Simulation summary

Q: What does vdW-DF-cx give for PtSbTe (space group Pmn21)?
A: The cell volume per atom is 25.2 Å³/atom.

Q: What does r²SCAN give for As2 Au1 Cs4 Cu1 (space group C2/m) (at p = 4 GPa)?
A: The cell volume per atom is 30.8 Å³/atom.

Task: estimate the LAK result for Cl1 Cs1 Li2 Se1 (space group I4mm).
Answer: cell volume per atom 26.0 Å³/atom

Task: estimate the GGA-PBEsol result for Hf1 K1 O3 (space group C2/m).
Answer: cell volume per atom 14.0 Å³/atom

Task: estimate the SG4 result for Ga1 Mg1 Zr2 (space group P4/mmm).
Answer: cell volume per atom 19.5 Å³/atom

Q: What does r²SCAN give for Ge1 Si2 Sn3 (space group Imm2)?
A: The cell volume per atom is 27.5 Å³/atom.

Q: What does HSE06 give for Al1 Ni4 Y1 (space group Cmmm)?
A: The cell volume per atom is 13.8 Å³/atom.

Task: estimate the PBE0-1/3 result for ordered ZnS0.8Te0.2 (space group I-4m2).
Answer: cell volume per atom 21.5 Å³/atom

Q: What does GGA-PBEsol give for barium carbide (space group C2/m)?
A: The cell volume per atom is 22.5 Å³/atom.

Task: estimate the r²SCAN result for Th3P4-type hafnium(IV) nitride.
Answer: cell volume per atom 10.8 Å³/atom
Measurements on it find a volume of 10.75 Å³/atom (diffraction).

Task: estimate the HSE03 result for B1 Hf3 N2 (space group Immm) ((001)-plane biaxial strain: -0.75%).
Answer: cell volume per atom 12.2 Å³/atom

Q: What does GGA-PBEsol give for VS (space group P-6m2)?
A: The cell volume per atom is 12.7 Å³/atom.
When VS (P63/mmc) is measured, the volume is 14.21 Å³/atom (diffraction).

Task: estimate the PET-MAD-S 1.6 (machine-learned potential) result for Ir1 La1 P1 (space group I41md).
Answer: cell volume per atom 20.8 Å³/atom

Q: What does MACE-MPA-0 (machine-learned potential) give for Bi1 Br1 Ca4 Te2 (space group I4/mmm)?
A: The cell volume per atom is 32.9 Å³/atom.

Task: estimate the GGA-PBEsol result for K1 Se2 Y1 (space group P-3m1).
Answer: cell volume per atom 28.4 Å³/atom

Q: What does r2SCAN+D3(BJ) give for HfMoS3Te (space group P3m1)?
A: The cell volume per atom is 21.3 Å³/atom.

Task: estimate the GGA-PBEsol result for MgGeN2 (space group P3m1).
Answer: cell volume per atom 12.0 Å³/atom

Task: estimate the AM05+U result for Ga2 Ir2 Sc1 (space group I4/mmm).
Answer: cell volume per atom 16.7 Å³/atom

Task: estimate the PET-OMAD-S (machine-learned potential) result for Ca1 In2 Si2 (space group P-3m1).
Answer: cell volume per atom 23.7 Å³/atom

Q: What does rev-vdW-DF2 give for Te6 Ti2 Zr1 (space group P-31m)?
A: The cell volume per atom is 28.9 Å³/atom.

Task: estimate the rVV10 result for S4 Se2 Zr3 (space group P3m1).
Answer: cell volume per atom 24.1 Å³/atom

Q: What does MS0 give for Hg2 Mg2 Se3 Te1 (space group Fmm2)?
A: The cell volume per atom is 29.2 Å³/atom.

Task: estimate the rMS-RPBEl result for Mo1 N6 Nb5 (space group P-62m).
Answer: cell volume per atom 10.5 Å³/atom

Q: What does MS-PBEl give for MgSb2O6 (space group P-31m)?
A: The cell volume per atom is 12.1 Å³/atom.
In the lab, MgSb2O6 (P42/mnm) shows a volume of 10.97 Å³/atom (diffraction).